N12-SX run on In3AlAs3Sb in Pmm2, at 1 gigapascals finished: calculated minimum vertical band gap = 0.706 eV
RS-DDH run on ScYTl2Te3S in Pm finished: calculated minimum vertical band gap = 1.313 eV
AM05 run on SrCaS2 in R-3m, +1% (10-10) biaxial strain finished: calculated minimum vertical band gap = 3.005 eV
HISS+SOC run on sodium tetraiodoindate in I-4 finished: calculated minimum vertical band gap = 3.831 eV
DD-r²SCANH run on In2Te2BrI in Cm finished: calculated minimum vertical band gap = 2.587 eV
r2SCAN meta-GGA run on GaBP2 in P-4m2, -1.6% uniaxial strain along [100] finished: calculated minimum vertical band gap = 0.838 eV
HSE12 run on carborundum in I2_12_12_1 finished: calculated minimum vertical band gap = 0.165 eV [expt.: SiC (cubic, F-43m): smallest direct gap = 6.0 eV (300 K)]
r²SCAN+SOC run on mercuric molybdate in C2/c, -1.2% (100) biaxial strain finished: calculated minimum vertical band gap = 2.768 eV
DD-r²SCANH run on Ga7P5As2 in R3m finished: calculated minimum vertical band gap = 2.027 eV
HSE06 hybrid DFT run on Ba4N2HI in R-3m, fixed Ba4N2HBr cell finished: calculated minimum vertical band gap = 1.942 eV
DD-r²SCANH run on AlGeO3 in P-31m finished: calculated minimum vertical band gap = 6.436 eV
r²SCAN+SOC run on ScGa6AlN8 in P-42m finished: calculated minimum vertical band gap = 2.868 eV
DFT (PBEsol) run on Al8P5Sb3 in Pm finished: calculated minimum vertical band gap = 0.363 eV
QSGW run on zinc-blende cadmium(II) sulfide in F-43m, +1.5% strain along [111], no Poisson relaxation finished: calculated minimum vertical band gap = 2.579 eV [expt.: unstrained CdS (sphalerite, F-43m): band gap = 2.4 eV]
AK13 run on Sb4S3SeTe2 in R3m, +1.8% shear strain between [11-20] and [1-100] finished: calculated minimum vertical band gap = 0.400 eV
RS-DDH run on Ruddlesden–Popper Sr3Ti2O7 in I4/mmm, sheared by +1.5% between the [100] and [001] axes finished: calculated minimum vertical band gap = 4.077 eV
RS-DDH run on CdZn2Te3 in P3m1 finished: calculated minimum vertical band gap = 1.679 eV
DFT-LDA run on Cu2InBSe4 in I-4 finished: calculated minimum vertical band gap = 0.606 eV
TASK run on P in R-3m, at 4 GPa finished: calculated minimum vertical band gap = 2.111 eV [expt.: P (black phosphorus (orthorhombic), Cmce) at ambient pressure: band gap = 0.33 eV (4.4 K, scanning tunneling spectroscopy)]
DFT (PBEsol) run on chalcopyrite magnesium germanium diphosphide, -2% (100) biaxial strain finished: calculated minimum vertical band gap = 1.150 eV [expt.: unstrained MgGeP2 (sphalerite, F-43m): band gap = 2.0 eV]
evGW0@PBEsol run on InAlP2 in P-4m2, +3% biaxial strain in the (001) plane, other dimensions held finished: calculated minimum vertical band gap = 2.158 eV [expt.: Al0.5In0.5P (alloy, F-43m): smallest direct gap = 2.69 eV (film, 5 K)]
DFT (PBEsol) run on LaPbSbO6 in P312, at 5 GPa finished: calculated minimum vertical band gap = 2.446 eV
HSE06 hybrid DFT run on Cd5S2Se3 in R3m, +1% biaxial strain in the (0001) plane, other dimensions held finished: calculated minimum vertical band gap = 1.506 eV, energy relative to the unstrained structure = 2.079 meV atom⁻¹, direction-averaged in-plane stress σip (positive for tension) = 1.184 GPa
ωB97X run on YCd2SbO6 in R3 finished: calculated minimum vertical band gap = 8.481 eV
evGW0@PBEsol run on Be2CuInS4 in I-42m finished: calculated minimum vertical band gap = 2.767 eV
evGW0@r²SCAN run on InGaAlAs3 in C2221 finished: calculated minimum vertical band gap = 1.564 eV
DFT (PBEsol) run on silver(I) chloride in P6_3/mmc finished: calculated minimum vertical band gap = 1.339 eV [expt.: AgCl (phase not stated): smallest direct gap = 5.46 eV (4.2 K, exciton peak plus binding energy, optical absorption)]
WC run on M-type LuTaO4 in C2/c, -2.4% biaxial strain in the (001) plane finished: calculated minimum vertical band gap = 3.973 eV
optB86b-vdW run on Hf3Ge3N8 in R-3m, -1.5% (11-20) biaxial strain finished: calculated minimum vertical band gap = 1.630 eV
HSE06 hybrid DFT run on Cu3TaS2Te2 in Cmm2 finished: calculated minimum vertical band gap = 2.473 eV
r2SCAN meta-GGA run on PtS in P42/mmc finished: calculated minimum vertical band gap = 0.789 eV [expt.: band gap = 1.4 eV (powder, diffuse reflectance)]
r2SCAN meta-GGA run on diamond (carbon), -1.2% (110) biaxial strain finished: calculated minimum vertical band gap = 5.669 eV [expt.: unstrained C (diamond, Fd-3m): smallest direct gap = 7.3 eV (298 K)]